Computed values

Crystal & Symmetry & System & measured & Theory & Remark & Result \\
\hline
HgInGaTe4 & I-4 & +1.5% biaxial strain in the (001) plane & - & r²SCAN & - & lowest ω_opt(Γ) (< 0 if imaginary) 38.77 cm^-1 \\
B2 RuAl & Pm-3m, no. 221 & - & - & PET-MAD-S 1.6 (machine-learned potential) & - & longitudinal sound velocity vl (polycrystalline) 6.546 km s⁻¹; polycrystalline shear wave velocity 3.666 km s⁻¹; Debye temperature derived from elastic moduli 513.5 K \\
ordered HgS0.5Se0.5 & R-3m, no. 166 & - & - & BLYP & doubtful: it includes the strain energy of another functional's geometry & energy per atom referenced to the Amm2 structure -80.13 meV atom⁻¹ \\
rutile MnF2 & P4_2/mnm, no. 136 & - & bulk modulus 88.3 GPa (ultrasonics) & PET-OMat-S (machine-learned potential) & - & bulk modulus B 81 GPa \\
Ti8N5 & P-4m2 & +1.5% biaxial strain in the (100) plane, other dimensions held & - & r²SCAN & - & avg. NN distance rNN 2.067 angstrom; min. N–1NN distance 2.019 angstrom; maximum distance from N to its first-shell neighbors 2.240 angstrom \\
Ti3TaSi4 & Pmmm & - & - & PBEsol & - & volume per atom 14.5 A^3/atom \\
V2O5 & C2/m, no. 12 & - & V2O5 (Pmmn): density 3.35 g/cm³ (298 K) & PBEsol & - & density 3.447 g cm⁻³; avg. NN distance rNN 1.696 angstrom; a-axis length 11.53 angstrom; lattice parameter b 3.547 angstrom; cell length c 4.287 angstrom; lattice angle β of the conventional cell 90.44 deg \\
InGa2N3 & Cm & +2% biaxial strain in the (100) plane, other dimensions held & - & PBE & - & calculated minimum direct band gap 0.293 eV \\
ordered RbCl0.8I0.2 & P4/mmm, no. 123 & external pressure of 1.5 GPa & - & SevenNet-0+D3(BJ) (machine-learned potential) & - & volume per atom 34.9 A^3/atom \\
NaYAsBr & P4/mmm & -3% biaxial strain in the (001) plane & - & CHGNet 0.3.0 (machine-learned potential) & without LO-TO splitting & highest Γ-point phonon frequency 174 cm^-1 \\
TaNb2N3 & Amm2, no. 38 & [010] axis strained by +4.5%, remaining dimensions unchanged & - & MACE-MPA-0 (machine-learned potential) & - & E(ε) − E(0) 41.71 meV atom⁻¹; uniaxial stress (tension positive) 25.69 GPa \\
La2YScO6 & Amm2, no. 38 & - & - & PBEsol & - & a-axis length 3.749 angstrom; lattice parameter b 9.273 angstrom; cell length c 8.484 angstrom; density 5.716 g cm⁻³; avg. NN distance rNN 2.194 angstrom; min. La–1NN distance 2.362 angstrom \\
TaNbCN & Pmm2, no. 25 & - & - & PBE & - & volume per atom 11.2 A^3/atom \\
HfGeO4 & Pmn2_1, no. 31 & - & - & vdW-DF2 & - & hole conductivity effective mass (directional harmonic mean) 3.342 m_0 \\
In5GaSbAs5 & Cm, no. 8 & - & - & MACE-MPA-0 (machine-learned potential) & - & bulk modulus B 50 GPa \\
BaSrTi2O6 & Fm-3m & -1.5% uniaxial strain along [111] & - & rigid-ion Morse (force field) & - & E(ε) − E(0) 2.725 meV atom⁻¹; uniaxial stress (tension positive) -4.683 GPa \\
Ca2TiSiO6 & P4/mmm, no. 123 & ordered, space group P4/mmm, 33% unlike pairs & - & PBE & - & configurational energy (Fm-3m ordering taken as zero) 56.62 meV atom⁻¹ \\
NiAs-type MoN & - & - & MoN (P63mc): volume 10.01 Å³/atom (diffraction) & r²SCAN & - & volume per atom 10.0 A^3/atom \\
HfZr2Ti2N5 & R-3m, no. 166 & under uniaxial strain of -1% in the [0001] direction & - & PBEsol & - & average lateral strain 0.302 % \\
ordered Sn0.5Ge0.25Si0.25 & Pmm2, no. 25 & -2% isotropic strain within the (001) plane & - & LDA & without LO-TO splitting & highest Γ-point phonon frequency 354 cm^-1 \\
C15 ZrV2 & - & +2.4% isotropic strain within the (001) plane & - & r²SCAN & - & lowest ω_opt(Γ) (< 0 if imaginary) -53.86 cm^-1 \\
Al3P2As & Imm2, no. 44 & - & - & r²SCAN & doubtful: it includes the strain energy of another functional's geometry & formation energy per atom -0.71 eV per atom \\
ordered PtSe1.5Te0.5 & P-3m1, no. 164 & - & - & LDA & - & volume per atom 20.9 A^3/atom \\
In3GaSb2As2 & Pmm2, no. 25 & - & - & PBEsol & - & volume per atom 29.9 A^3/atom \\
TlCl & F-43m, no. 216 & - & TlCl (phase not stated): electron mass 0.551 m_e (polaron mass, at 5 K or lower, cyclotron resonance) & revPBE & - & electron effective mass 0.74 m_0 \\
WMoO6 & Pmm2 & -2.4% biaxial strain in the (001) plane & - & PBE & doubtful: the gap is so narrow that the bands may be inverted & hole conductivity effective mass (directional harmonic mean) 1.579 m_0 \\
PbHgSSe & P6_3mc, no. 186 & - & - & rev-vdW-DF2 & doubtful & electron effective mass 0.10 m_0 \\
ordered AlAs0.5Sb0.5 & R3m, no. 160 & +2% equibiaxial strain in (11-20), other strain components zero & - & PBE & - & avg. NN distance rNN 2.574 angstrom; min. As–1NN distance 2.525 angstrom; maximum distance from As to its first-shell neighbors 2.605 angstrom \\
RbLiTa2O6 & R32, no. 155 & external pressure of 20 GPa & - & PBEsol & - & volume per atom 11.0 A^3/atom \\
ScGaO3 & C2/m & - & - & PBE & doubtful & hole conductivity effective mass (directional harmonic mean) 1.411 m_0 \\
Rb2MnNiF8 & P21/c & - & - & PBE+U & - & volume per atom 15.9 A^3/atom \\
Sb2SeTe2 & - & sheet, -3% biaxial strain in its plane & - & PBEsol & doubtful & electron affinity 4.24 eV \\